At the r2SCAN+rVV10 level, CsICl2 (space group Pbcn) shows a volume of 37.9 Å³/atom. When CsICl2 (R-3m) is measured, the volume is 35.27 Å³/atom (diffraction). According to r2SCAN meta-GGA, rhombohedral Th$_2$Co$_{15}$Ni$_2$ (space group R$\bar{3}$m, no. 166) has a net magnetic moment of 1.30 μB/atom. According to r2SCAN+rVV10, rhombohedral Ni$_5$Si$_2$Te$_8$ (space group R$\bar{3}$m, no. 166) has a density of 7.29 g/cm³, an energy above competing phases of 23 meV/atom, a cohesive energy of 3.87 eV/atom and a states at Fermi level of 0.48 per eV per atom. At the r2SCAN+U level, orthorhombic ZnMnTiO$_4$ (space group Imma, no. 74) shows a volume of 11.2 Å³/atom. According to r2SCAN+rVV10, tetragonal BiSb$_2$O$_4$Cl (space group P4/mmm, no. 123) has a shear modulus of 41 GPa and a Young's modulus of 106 GPa. According to r2SCAN meta-GGA, BaMnAs2 (space group P21/m) has a density of 5.53 g/cm³, an energy above competing phases of 26 meV/atom, a cohesive energy of 3.71 eV/atom and a states at Fermi level of 0.10 per eV per atom. According to DFT (PBE), Nb3Co4Sb4 (space group P-43m) has a largest atomic moment of 0.22 μB, a magnetisation of 0.05 T, a size of the spin polarisation at Fermi level of 82 % and a lead of parallel spins over the best other order of 4.2 meV per magnetic atom. At the r2SCAN meta-GGA level, hexagonal Hf$_3$Ni$_2$Rh$_3$B (space group P$\bar{6}$2m, no. 189) shows a volume of 14.1 Å³/atom. At the r2SCAN meta-GGA level, monoclinic Sc$_3$Ir$_{10}$Zn$_7$ (space group C2/m, no. 12) shows a net magnetic moment of 0.00 μB/atom. According to DFT (PBE), orthorhombic Na$_3$NpO$_4$ (space group Fmmm, no. 69) has a net magnetic moment of 0.25 μB/atom. At the r2SCAN+U level, cubic Tl$_3$FeF$_6$ (space group Fm$\bar{3}$m, no. 225) shows a volume of 18.6 Å³/atom. At the HSEsol level, KSnAs (space group R3m) shows a net magnetic moment of 0.00 μB/atom. At the r2SCAN meta-GGA level, Th3MnSb4N2 (space group P4/nmm) shows a net magnetic moment of 0.00 μB/atom. At the BEEF-vdW level, K2CuSb (space group Cmcm) (compare: mixture) shows a formation energy in BEEF-vdW of -0.367 eV per atom, a spread of the formation energy over BEEF-vdW's ensemble of 0.112 eV per atom, a spread of the energy above the mixture of its competing phases of 42 meV per atom and a share of the ensemble in which it lies below the mixture of its competing phases of 73 %. At the r2SCAN meta-GGA level, LiMnO2 (space group P21/c) shows a density of 4.41 g/cm³, an energy above competing phases of -37 meV/atom and a cohesive energy of 4.83 eV/atom. Experiment gives LiMnO2 (orthorhombic, Pmmn) a density of 4.2 g/cm³. At the DFT (PBE) level, hexagonal EuIn$_2$ (space group P6$_3$/mmc, no. 194) shows a volume of 28.6 Å³/atom. As measured, it has a volume of 28.11 Å³/atom (diffraction).